DFT results

[GGA-PBEsol] (100) Cs2NbSeCl5 surface (space group #107), t_film = 10.9 Å: CBM depth below vacuum = 4.64 eV
[HSE06] indium aluminum arsenide InAl2As3 (space group #9): cell length a = 7.118 Å, cell length b = 12.35 Å, c = 7.115 Å, ρ_calc = 4.431 g/cm³, ⟨dNN⟩ = 2.483 Å, conventional unit-cell parameter β = 109.4 °
[WC] Pb4SnZnTe6 (space group P1), neutral Sn-on-Pb antisite (site 4 of 4), 36-atom cell: computed energy of the lowest unoccupied state relative to the highest occupied state = 0.169 eV
[GGA-PBEsol] titanium gallium sulfide Ti4GaS8 (space group #216), (001) facet, t_film = 14.8 Å: work function Φ = 4.84 eV
[BLYP] Zr-Ru-Rh compound Zr2RuRh (space group #38): ΔHf = -0.78 eV atom⁻¹
[GW (G0W0 from PBE)] AlPTe2Se2 (space group #1): computed E_gap = 1.54 eV
[rigid-ion Morse (force field)] strontium zinc oxide SrZnO2 (space group #152): mean atomic volume = 15.5 Å3/atom [measured: SrZnO2 (Pnma): volume = 13.90 Å³/atom (diffraction)]
[r²SCAN] Pd-Au-In compound Pd6AuIn8 (space group #148), (10-11) facet, t_film = 12.5 Å: ⟨dNN⟩ = 2.693 Å, film thickness (nucleus to nucleus) = 11.26 Å, minimum distance between any two atoms = 2.617 Å
[HSE06] zirconium cobalt germanide Zr4Co7Ge6 (space group #229): N(E) within ~0.4 eV of EF = 0.445 states/eV per atom
[r2SCAN+rVV10] (11-20) ordered AlP0.25As0.75 surface (space group #156), t_film = 7.9 Å: ionization potential (IP) = 5.88 eV
[MS-B86bl] strontium hafnium zirconium oxide Sr2HfZrO6 (space group #87): computed E_gap = 4.08 eV
[r2SCAN+rVV10] Hf4NiSi (space group P4/mcc), neutral Hf vacancy, 24-atom cell: N(E) within ~0.4 eV of EF = 0.874 states/eV per atom
[HSE06] Ca-Mg-Ag compound CaMg4Ag2 (space group #136), neutral magnesium-site vacancy, supercell of 28 atoms: N(E) within ~0.4 eV of EF = 0.332 states/eV per atom
[mBEEF] Ir-Pt-Cu compound Ir3PtCu4 (space group #12), substitutional gold on the copper site (next to 6 Cu and 6 Ir), substituted fraction x = 1/16: N(E) within ~0.4 eV of EF = 1.088 states/eV per atom
[BLYP] Cr-Rh compound CrRh2, slab cut parallel to the (010) plane, approximately 14 Å in thickness, {10-10}-oriented in the parent hexagonal frame, iridium in place of the outermost rhodium: work function Φ = 4.67 eV
[GGA-PBEsol] La-Rh-Al compound LaRhAl5 (space group #123), substitutional zinc on the aluminum site (3-fold site), substituted fraction x = 1/20: N(E) within ~0.4 eV of EF = 0.304 states/eV per atom